Calculated properties

compound & symmetry & case & measured & theory & remark & result \\
\hline
rhombohedral LaGaO$_3$ & - & +1.2% strain applied along the [1$\bar{1}$00] axis & unstrained LaGaO3 (Pnma): static permittivity = 25 (single crystal) & r²SCAN & - & static dielectric constant κ 31.0 \\
RhZnAl$_4$ & No. 141 & - & - & HSE06 & - & DOS within ~0.4 eV of E$_F$ 0.321 states/eV per atom \\
CaPbSSe & No. 160 & - & - & HSE06 & - & calculated direct gap E$_g$,dir 2.196 eV \\
CsAgSiC & No. 40 & - & - & r2SCAN+D3(BJ) & doubtful: it relaxed to a cell whose proportions differ from the given one's by over 8% & hole effective mass m$_h$* harmonically averaged over directions 1.612 mₑ; ω$_{max}$(Γ) of the simulation cell 1221 cm^-1; mixing enthalpy with respect to P42/mmc CsAgC$_2$ and P42/mmc CsAgSi$_2$ 253.4 meV atom⁻¹ \\
LiZrCu$_4$ & No. 216 & sheared by +1.5% between the [110] and [001] axes & - & r²SCAN & - & min. optical phonon freq. at Γ (imag. as negative) 116.2 cm^-1 \\
MgZr$_2$Rh & No. 99 & external pressure of 4.5 GPa & - & r²SCAN & - & DOS within ~0.2 eV of E$_F$ 0.443 states/eV per atom; mean Fermi velocity ⟨v$_F$⟩ 4.339 10⁵ m/s \\
Ti3Ir2NiAl3 & P-62m & - & - & PBEsol & without LO-TO splitting & highest optical phonon frequency at Γ 372 cm^-1 \\
NbNiSn & No. 216 & external pressure of 4.5 GPa & - & LDA & - & min. optical phonon freq. at Γ (imag. as negative) 209.7 cm^-1 \\
KTlS & No. 11 & - & - & LDA & - & cell volume per atom 29.0 Å3/atom \\
MgZn5Se4Te2 & P31m & - & - & PET-OMat-S+D3(BJ) (machine-learned potential) & - & incompressibility 55 GPa \\
ordered Sr$_{0.5}$Ca$_{0.5}$Te & No. 166 & - & - & HSE06+BSE & - & refractive index at λ = 589 nm from the Bethe–Salpeter equation 2.838 \\
LaNi$_2$Sn & No. 166 & - & - & PBEsol & - & C13 56.82 GPa; C33 102.7 GPa; C44 29.84 GPa; direction-averaged Drude plasma frequency 4.607 eV; ħω_p,ab 5.023 eV; ρ$_{0λ}$ averaged over transport directions 11.05 10⁻¹⁶ Ω m² \\
RbLiHgF$_6$ & No. 149 & at the lattice parameters of KLiHgF$_6$ & - & HSEsol & - & min. optical phonon freq. at Γ (imag. as negative) -783.1 cm^-1 \\
Ti6O & P-31m & +2% uniaxial strain along [11-20] & unstrained Ti6O (P-31m): volume = 15.43 Å³/atom (diffraction) & HSE06 & - & cell volume per atom 15.2 Å3/atom \\
AuAgSn & No. 44 & - & - & PBEsol & - & cell volume per atom 20.9 Å3/atom \\
KMg4P3 & R-3m & - & - & r2SCAN+D3(BJ) & - & calculated direct gap E$_g$,dir 1.973 eV \\